Computed values

Fe2Ca7O10 (I4/mmm) was studied in r2SCAN+U, where its density ρ equals 3.57 g/cc and its decomposition energy ΔEd (compound minus competing phases) equals 103 meV/atom.
Within r2SCAN, AgRaF6 (P-1) is found to have a maximum atomic magnetic moment μ_max of 0.38 Bohr magnetons, a saturation magnetic polarisation Js of 0.00 T and an energy by which FM order is favored over the best competing order of -2 meV per magnetic atom.
Within PBEsol+DMFT at 600 K, paramagnetic, Mn4La2Ba2O11 (Cmmm) (double counting: following, kelvin: 600) is found to have a paramagnetic DFT+DMFT gap of 1.0 eV, a largest persistent on-site moment along one axis in the paramagnetic DMFT solution of 3.9 Bohr magnetons and a highest DMFT-calculated instantaneous local moment along the quantization axis of 3.96 Bohr magnetons.
SnMgTl2Se4 (P42/mcm) was studied in HSE06, where its calculated E_gap equals 1.11 eV.
Pt3Rh5Ca4 (R-3m) was studied in PBE, where its volume equals 18.4 Å³ per atom.
manganic oxide (Mn2O3) (C2/c) was studied in r2SCAN+U, where its volume equals 10.6 Å³ per atom. As measured, Mn2O3 (Ia-3) has a volume of 10.45 Å³/atom (diffraction).
ZrMnRu2 (Fm-3m) was studied in r2SCAN, where its density ρ equals 9.32 g/cc, its cohesive energy Ec equals 5.75 eV atom⁻¹ and its density of states at the Fermi level equals 0.668 per eV per atom.
Ir5EuP3 (Cmcm) was studied in PBE, where its total magnetic moment per atom equals 0.00 μB/atom.
CoWSi (Ama2) was studied in r2SCAN, where its total magnetic moment per atom equals 0.00 μB/atom.
Within PBE, Ir3ScB2 (P-62m) is found to have a formation enthalpy of -0.57 eV atom⁻¹.
FeMnCuK2S4 (P4222) was studied in r2SCAN, where its density ρ equals 3.25 g/cc, its decomposition energy ΔEd (compound minus competing phases) equals 3 meV/atom and its cohesive energy Ec equals 3.85 eV atom⁻¹.
strontium pernitride (SrN2) (I4/mmm) was studied in r2SCAN, where its volume equals 15.1 Å³ per atom.
VCuNaF6 (Pc) was studied in r2SCAN, where its formation enthalpy equals -2.72 eV atom⁻¹.
SbBO2F2 (Cc) was studied in r2SCAN+D4, where its total magnetic moment per atom equals 0.00 μB/atom.
CuCsO2 (I41/amd) was studied in PBE, where its density ρ equals 4.10 g/cc, its decomposition energy ΔEd (compound minus competing phases) equals 14 meV/atom and its cohesive energy Ec equals 3.61 eV atom⁻¹.
Within r2SCAN, ZrFeBe2 (R-3m) (no spin) is found to have a formation enthalpy of -0.02 eV atom⁻¹.